{"formula": "Ca3In2As4", "sg": "Pnnm", "case": "(001) surface, 8.7 Å film", "xc": "HSE06@PBE", "theoretical band gap [eV]": 0.92}
{"formula": "FeCo₂NiB₂", "sg": "Cm", "xc": "GGA-PBEsol", "theoretical band gap [eV]": 0.00}
{"formula": "ordered ZnS₀.₅Se₀.₅", "sg": "R3m", "xc": "GGA-PBEsol", "theoretical band gap [eV]": 1.43}
{"formula": "LiMgH₃(11-20) slab", "sg": "R3c", "case": "5.0 Å film", "xc": "GGA-PBE", "theoretical band gap [eV]": 2.99}
{"formula": "KLuF4", "sg": "R-3m", "case": "(11-20) surface, 5.8 Å film", "xc": "optB88-vdW", "theoretical band gap [eV]": 5.78}
{"formula": "Al2B2Sb3P", "sg": "Fmm2", "xc": "mBJ", "theoretical band gap [eV]": 0.34}
{"formula": "β-bismuth(III) fluoride(010) slab", "case": "3.6 Å film", "xc": "HSE06@PBE", "theoretical band gap [eV]": 5.68}
{"formula": "Bi2Te3-type indium sesquitelluride(11-20) slab", "case": "4.3 Å film", "xc": "GGA-PBEsol", "theoretical band gap [eV]": 0.99, "measured": "bulk In2Te3 (F-43m): band gap = 1.0 eV (298 K)"}
{"formula": "γ-copper monobromide(110) slab", "case": "6.1 Å film", "xc": "HSE", "theoretical band gap [eV]": 2.46, "measured": "bulk CuBr (F-43m): band gap = 3.08 eV (direct)"}
{"formula": "CdZnS2", "case": "(11-20) film, about 8 Å thick (on the ordered crystal's own axes), with Se for the outermost S", "xc": "GGA-PBEsol", "theoretical band gap [eV]": 2.11}
{"formula": "thortveitite-type cadmium diarsenate", "xc": "HSE06@PBE", "theoretical band gap [eV]": 3.13}
{"formula": "Hf₃MoN₂", "sg": "C2", "xc": "rSCAN", "theoretical band gap [eV]": 0.00}
{"formula": "disilicon dinitride oxide(010) slab", "sg": "Cmc2₁", "case": "8.3 Å film", "xc": "HSE", "theoretical band gap [eV]": 4.39}
{"formula": "Al₃As₂Sb(100) slab", "sg": "I-4m2", "case": "8.3 Å film", "xc": "HSE", "theoretical band gap [eV]": 1.49}
{"formula": "ordered Ga₀.₇₅Al₀.₂₅Sb(010) slab", "sg": "Cm", "case": "8.7 Å film", "xc": "PBE+D4", "theoretical band gap [eV]": 0.62}
{"formula": "rutile tin(IV) oxide(001) slab", "sg": "P4₂/mnm", "case": "8.0 Å film", "xc": "PBE0@PBE", "theoretical band gap [eV]": 2.88, "measured": "bulk SnO2 (P42/mnm): band gap = 3.5 eV (approximate)"}
{"formula": "palladium monosilicide(001) slab", "sg": "P2₁3", "case": "9.8 Å film", "xc": "GGA-PBEsol", "theoretical band gap [eV]": 0.00, "measured": "bulk PdSi (B31, Pnma): band gap = 0 eV (a metal, no gap)"}
{"formula": "ordered PtS₁.₅Te₀.₅", "case": "two-dimensional crystal", "xc": "GGA-PBE", "theoretical band gap [eV]": 0.38}
{"formula": "HfSnGeSiO₈", "sg": "P-1", "xc": "GGA-PBE", "theoretical band gap [eV]": 1.93}
{"formula": "platinum disulphide", "sg": "P-3m1", "case": "two-dimensional crystal, 1 layer", "xc": "PBE+D3(BJ)", "theoretical band gap [eV]": 1.82, "measured": "PtS2 (1T layered, P-3m1): band gap = 1.03 eV (few layers, film, 3.8 nm, 77 K, STS)"}
{"formula": "TiTaRu₂(110) slab", "sg": "Fm-3m", "case": "6.6 Å film", "xc": "GGA-PBEsol", "theoretical band gap [eV]": 0.00}
{"formula": "chalcopyrite CuGaSe2", "sg": "I-42d", "case": "(110) surface, 5.9 Å film", "xc": "GGA-PBEsol", "theoretical band gap [eV]": 0.59, "measured": "bulk CuGaSe2 (I-42d): band gap = 1.63 eV"}
{"formula": "SnGeO4", "sg": "Cmmm", "case": "(010) surface, 9.8 Å film", "xc": "GGA-PBE", "theoretical band gap [eV]": 0.85}
{"formula": "PdNi₂(11-20) slab", "sg": "P-3m1", "case": "4.0 Å film", "xc": "vdW-DF-cx", "theoretical band gap [eV]": 0.00}